At the optB86b-vdW level, Sr2PtHg [R3m] shows a theoretical electronic band gap of 0.0 eV.
According to PET-OMat-S (machine-learned potential), PtCu6Ga [P-6m2, #187] has a cell volume per atom of 13 Å^3/atom.
According to DFT (LDA), YAgAl [P-62m, #189] (remark: doubtful: it includes the strain energy of another functional's geometry) has a formation energy per atom of -0.5 eV/atom.
According to DFT-r2SCAN, PbCd2SnSe4 [Pmm2] has an energy relative to the Pmmm ordering of -23.90 meV/atom.
According to r2SCAN+D3(BJ), Na2La2NCl5 [I4/mmm, #139] has a formation energy per atom of -2.0 eV/atom.
At the OFR2 level, TaPt6Sn [P4/mmm, #123] (-4.5% biaxial strain in the (001) plane) shows a cell volume per atom of 15 Å^3/atom.
According to DFT-PBEsol, Ca2TiO4 [I4/mmm] has a cell volume per atom of 12 Å^3/atom.
At the r2SCAN+rVV10 level, CsHfSb [P4/nmm, #129] shows an average DOS within approximately ±0.2 eV of the Fermi level of 0.976 states/eV per atom.
According to r2SCANh, C10H6S2 [P-1] has a theoretical electronic band gap of 3.3 eV.
According to PBEsol+DMFT, Co4AuSn5 [P4/mmm] has a theoretical electronic band gap of 0.0 eV.
In experiments on unstrained InSe (R3m), the band gap is 1.35 eV (at an unstated temperature, from exciton peaks in transmission). At the HSE06+D3 level, gamma-indium monoselenide (-1% uniaxial strain along [1-100]) shows a theoretical electronic band gap of 1.3 eV.
According to DFT-r2SCAN, Al2B4NAs5 [Cm] has a mean distance between the nitrogen site and the 2 closest atoms of 1.581 Å.
At the PET-OMAD-S (machine-learned potential) level, PtPdTe3Se [P3m1, #156] shows an elastic modulus C44 of 26.72 GPa, a Voigt-Reuss-Hill Poisson ratio ν_VRH of 0.323, a polycrystalline longitudinal sound velocity of 3.347 km/s, a polycrystalline shear wave velocity of 1.712 km/s and a Debye temperature from elastic wave velocities of 201.4 K.
According to DFT-r2SCAN, Ba3Sr2PbO6 [C2, #5] has a formation energy per atom of -2.6 eV/atom.
According to DFT-PBEsol, NaAg2AlCl6 [R3, #146] has a conduction-band effective mass of 0.33 m₀.
According to r2SCAN+D3(BJ), In2S3 (indium sulphide) [Pnma, #62] has a conduction-band effective mass of 0.22 m₀.